Computed values

Formula  Symmetry  System  Functional  Remark  Result  observed
Pt₃Cs₂S₂Se₂  No. 42  +2% equibiaxial strain in (001)  GGA-PBEsol  -  calculated Eg^dir 1.485 eV  -
ordered Ge₀.₁₂₅Si₀.₈₇₅  No. 121  -  GW (G0W0 from PBE)  -  calculated Eg^dir 1.185 eV  -
Si4GeCSn2  Cm  -0.75% biaxial strain in the (001) plane  MACE-MPA-0 (machine-learned potential)  -  E(ε) − E(0) 0.929 meV/atom; direction-averaged in-plane stress σip (positive for tension) -0.941 GPa  -
B6N5P  P-62m  at 6 GPa  HSE06@PBE  -  calculated energy gap 1.17 eV  -
Cu₂InSb  No. 187  -  GGA-PBE  -  lattice constant a 4.192 Å; c-axis length 5.096 Å; density ρ 7.784 g/cc; mean nearest-neighbour (NN) spacing 2.629 Å  -
Zr2Cr2Ni2Si5  Ibam  -  GGA-PBE  -  atomic volume 13.8 Å^3/atom  -
MgSiAs₂  No. 166  +1% equibiaxial strain in (0001)  GGA-PBE  -  calculated energy gap 0.00 eV  unstrained MgSiAs2 (I-42d): band gap = 1.83 eV
Zn₃Cd₃STe₅  No. 8  -1% equibiaxial strain in (001)  GGA-PBEsol  -  atomic volume 28.9 Å^3/atom  -
ordered PbZr₀.₅Ti₀.₅O₃  No. 123  -  GGA-PBEsol  -  density ρ 8.205 g/cc; mean nearest-neighbour (NN) spacing 2.140 Å; lattice constant a 4.048 Å; c-axis length 8.020 Å; average distance from the Zr site to its 6 nearest neighbors 2.050 Å  -
Ti₃WSe₅Te₃  No. 156  -  r²SCAN  -  N(E) within ~0.4 eV of EF 0.441 states/eV per atom  -
CrSeO₄  No. 15  in the unit cell of PdSeO₄  revPBE  -  magnetic moment 0.67 μB/atom  -
Sn₂SrSi₂  No. 164  -  r²SCAN  doubtful  N(E) within ~0.2 eV of EF 0.247 states/eV per atom  -